DFT results

1. AuCu2Sn4, (0001) film, about 9 Å thick (on the ordered crystal's own axes), with Pb for the outermost Sn: HSEsol calculated E_gap 0.0 eV
2. tetragonal Co5ScZr4 [P4/mmm, tetragonal]: LDA calculated E_gap 0.0 eV
3. hexagonal AsCaCu [P-6m2, hexagonal], (11-20) face, t_film = 4.1 Å: mBEEF calculated E_gap 0.4 eV
4. orthorhombic SnO (tin(II) oxide) [P2_12_12_1, orthorhombic], (010) face, t_film = 10.9 Å: r²SCAN+D3(BJ)-ATM calculated E_gap 1.5 eV [measured: bulk SnO (P4/nmm): band gap = 0.7 eV]